Computed values

| Formula | Symmetry | Case | Functional | Result | experimental value |
|---|---|---|---|---|---|
| LiBaAgTe2 | I-4m2 | - | HSE06 | calculated smallest valence-to-conduction band separation at the same k-point 1.50 eV; calculated electronic band gap Eg with SOC included 1.33 eV | - |
| monoclinic HfO2 | P21/c | no spin | r2SCAN | calculated smallest valence-to-conduction band separation at the same k-point 4.66 eV | HfO2 (monoclinic, P21/c): smallest direct gap 5.61 eV (powder, 300 K, diffuse reflectance) |
| Os2GeSi2 | Pbcn | - | r2SCAN | calculated smallest valence-to-conduction band separation at the same k-point 1.18 eV | - |
| Y12O11(O2)7 | P1 | - | HSE06 | calculated smallest valence-to-conduction band separation at the same k-point 4.38 eV | - |
| Al2SbAs | Pmn2_1 | - | HSE06 | calculated smallest valence-to-conduction band separation at the same k-point 1.59 eV; calculated electronic band gap Eg with SOC included 1.47 eV | - |
| YF3 | P-3c1 | - | HSE06 | calculated smallest valence-to-conduction band separation at the same k-point 10.02 eV | - |
| Cs7SiAs7S15 | P1 | - | HSE06 | calculated smallest valence-to-conduction band separation at the same k-point 2.77 eV | - |
| KAlO(TeO3) | Cmc21 | - | HSE06 | calculated smallest valence-to-conduction band separation at the same k-point 4.84 eV; calculated electronic band gap Eg with SOC included 4.81 eV | - |